DFT results

With HSE06@PBE, we obtain for In2GaP3 (Imm2) (-1.6% uniaxial strain parallel to [001]) a theoretical E_gap of 1.58 eV.
With vdW-DF-C09, we obtain for NiPt (R-3m) a volume per atom of 13.1 Å3/atom.
With GW (G0W0@PBE), we obtain for AlH3 (alane) (R-3c) (-1% uniaxial strain parallel to [0001]) a theoretical E_gap of 4.34 eV. As measured, unstrained AlH3 (R-3c) has an optical gap of 3.72 eV (powder, UV-vis diffuse reflectance absorption edge).
With HSE06@PBE, we obtain for an atomically thin sheet of Bi2Se3 (bismuth(III) selenide) a theoretical E_gap of 1.39 eV.